DFT results

ThCr2Si2-type Co2LaP2 [I4/mmm] (spins antiparallel between neighbouring (100) planes) was studied in GGA-PBE, where its atomic volume equals 16.1 Å³ per atom. Mo2S2TeSe [P3m1] was studied in rev-vdW-DF2, where its atomic volume equals 20.1 Å³ per atom. Within SCAN, elemental tin [P63/mmc] is found to have an atomic volume of 35.2 Å³ per atom. Experiment gives Sn (I41/amd) a volume of 27.05 Å³/atom (diffraction). Within GGA-PBE, VNb5N6 [P-6m2] (+1% biaxial strain in the (11-20) plane) is found to have an atomic volume of 10.5 Å³ per atom. GaRhLi2 [F-43m] was studied in optB88-vdW, where its atomic volume equals 13.6 Å³ per atom. In experiments on it, the volume is 13.72 Å³/atom (diffraction). silver bismuth sulphide [R-3m] (uniaxially strained by +2.4% along [11-20]) was studied in CHGNet 0.3.0+D3(BJ) (machine-learned potential), where its atomic volume equals 21.3 Å³ per atom. As measured, unstrained AgBiS2 (P-3m1) has a volume of 22.79 Å³/atom (diffraction). MgSiSb2O8 [Amm2] was studied in r²SCAN, where its atomic volume equals 12.5 Å³ per atom. Within PBE+D3(BJ), ReMo2HfS8 [P3m1] is found to have an atomic volume of 18.2 Å³ per atom. Within r²SCAN, NaNCO [R3m] is found to have an atomic volume of 13.9 Å³ per atom. As measured, NaNCO (R3m) has a volume of 13.93 Å³/atom (diffraction). Within MACE-MPA-0+D3(BJ) (machine-learned potential), BiSb3Se3Te3 [R3m] ((001) plane strained biaxially by +2.4%) is found to have an atomic volume of 29.8 Å³ per atom. Within r²SCAN, RuHfPb2O6 [P4/mmm] is found to have an atomic volume of 13.3 Å³ per atom. NiPtCoMn [Pmmm] ((100) plane strained biaxially by -0.75%) was studied in GGA-PBEsol, where its atomic volume equals 11.8 Å³ per atom. Pt4GeSi3 [Pm] ((100) plane strained biaxially by -3.6%) was studied in SevenNet-l3i5 (machine-learned potential), where its atomic volume equals 15.6 Å³ per atom. Within GGA-PBEsol, NbTiN2 [P-6m2] (4 GPa) is found to have an atomic volume of 9.8 Å³ per atom. rutile tin(IV) oxide [P42/mnm] (uniaxially strained by +3% along [001]) was studied in MACE-MPA-0 (machine-learned potential), where its atomic volume equals 12.6 Å³ per atom. In the lab, unstrained SnO2 (P42/mnm) shows a volume of 11.92 Å³/atom (diffraction). Within r2SCAN+rVV10, AlGa3Ni2La2 [Amm2] is found to have an atomic volume of 19.7 Å³ per atom. hcp titanium was studied in r²SCAN, where its atomic volume equals 17.3 Å³ per atom. Experiment gives Ti (P63/mmc) a volume of 17.66 Å³/atom (diffraction). Within GGA-PBE, Pt2Fe9Ge [Cmmm] (uniaxially strained by -1.5% along [100]) is found to have an atomic volume of 12.6 Å³ per atom. Within GGA-PBE, LuRbO2 [R-3m] is found to have an atomic volume of 16.8 Å³ per atom. Experimentally, LuRbO2 (R-3m) has a volume of 15.98 Å³/atom (diffraction). Ge2SiC [R3m] (4 GPa) was studied in GGA-PBE, where its atomic volume equals 15.5 Å³ per atom. Sn3Ge3Si2 [P3m1] ((11-20) plane strained biaxially by -0.5%) was studied in GFN1-xTB (tight binding), where its atomic volume equals 26.5 Å³ per atom. Within SCAN, NbP [P-6m2] is found to have an atomic volume of 15.9 Å³ per atom. Within LDA, rhombohedral perovskite lanthanum gallium oxide is found to have an atomic volume of 11.4 Å³ per atom. In experiments on it, the volume is 11.91 Å³/atom (diffraction). GaIn2AlAs2P2 [Pmm2] was studied in LDA, where its atomic volume equals 23.5 Å³ per atom.